{"compound": "Co-Ag-Ni compound Co3Ag2Ni", "space_group": "C2/m", "method": "DFT (PBEsol)", "volume [Å³ per atom]": 12.6}
{"compound": "Hf3ScN", "space_group": "Cmcm", "method": "HSE12", "volume [Å³ per atom]": 18.6}
{"compound": "AlGa3NP3", "space_group": "Pmm2", "method": "SCAN+rVV10", "volume [Å³ per atom]": 17.7}
{"compound": "zinc-blende InN", "system": "(001) plane strained biaxially by +1.2%", "method": "GFN1-xTB (tight binding)", "volume [Å³ per atom]": 17.6, "observed": "unstrained InN (P63mc): volume = 15.39 Å³/atom (diffraction)"}
{"compound": "VTiSn2C4 (vanadium titanium tin carbide)", "space_group": "P3m1", "method": "HSE06 hybrid DFT", "volume [Å³ per atom]": 14.0}
{"compound": "CoMnO3 (cobalt manganese oxide)", "space_group": "R-3", "method": "r2SCAN meta-GGA", "volume [Å³ per atom]": 9.5}
{"compound": "Ga3AlP3Sb", "space_group": "R3m", "method": "SG4", "volume [Å³ per atom]": 22.0}
{"compound": "Zr2Au4Se3S3", "space_group": "Cm", "method": "PBEsol0+SOC", "volume [Å³ per atom]": 24.8}